Calculated properties

YbBi$_{2}$Te$_{4}$ in #166; r²SCAN+rVV10; theoretical electronic band gap 0.00 eV
calcium peroxide in #15, start: HSE06; GW (G0W0 from HSE06); theoretical electronic band gap 7.01 eV
UZr2O6 in Pmmn; r²SCAN+rVV10; theoretical electronic band gap 0.81 eV
MgMn$_{6}$Ga$_{4}$Sn$_{2}$ in #191; r²SCAN; theoretical electronic band gap 0.00 eV
SrPbFe$_{2}$O$_{6}$ in #225; r²SCAN+rVV10; theoretical electronic band gap 0.00 eV
Sr2MgMoO6 in I4/m; GW (G0W0 from r²SCAN); theoretical electronic band gap 4.03 eV; vs observed: band gap = 2.7 eV (powder, diffuse reflectance)
K$_{2}$TlBi in #225; HSE06; theoretical electronic band gap 0.75 eV
CuCoO(PO$_{4}$) in #15; r²SCAN+U; theoretical electronic band gap 0.39 eV
Sr2Fe3O6Br in Fmm2; r²SCAN; theoretical electronic band gap 2.60 eV
tetradymite-type Bi$_{2}$Te$_{2}$Se in #166; HSE06; theoretical electronic band gap 0.71 eV; vs observed: band gap = 0.3 eV
Pb$_{2}$ZnTeO$_{6}$ in #12; HSE06; theoretical electronic band gap 2.83 eV
BaCaHf$_{2}$O$_{6}$ in #26; HSE06; theoretical electronic band gap 5.66 eV
Ba2PaP3 in C2/m; r²SCAN+rVV10; theoretical electronic band gap 0.83 eV
K$_{3}$I$_{6}$Br in #12; r²SCAN+rVV10; theoretical electronic band gap 1.72 eV
zinc phosphorus triselenide in #148; HSE06; theoretical electronic band gap 2.22 eV
Li5O(O2)F in P3m1; r²SCANh; theoretical electronic band gap 4.79 eV
BaVHO$_{2}$ in #123; r²SCAN+U+rVV10; theoretical electronic band gap 1.11 eV
CuVS$_{2}$ in #157; r²SCAN; theoretical electronic band gap 0.33 eV
elpasolite-type K2NaGaF6 in Fm-3m; HSE06; theoretical electronic band gap 8.54 eV
rhombohedral yttrium oxychloride; HSE06; theoretical electronic band gap 5.77 eV
DyCuOSe in #129; r²SCANh (remark: 4f levels left out); theoretical electronic band gap 2.40 eV
Rb$_{2}$MgS$_{2}$ in #72; HSEsol; theoretical electronic band gap 3.68 eV
Rb5NaSe3 in Imm2; HSE06; theoretical electronic band gap 2.69 eV
PdBrCl in #2; G0W0 with spin-orbit coupling; theoretical electronic band gap 2.14 eV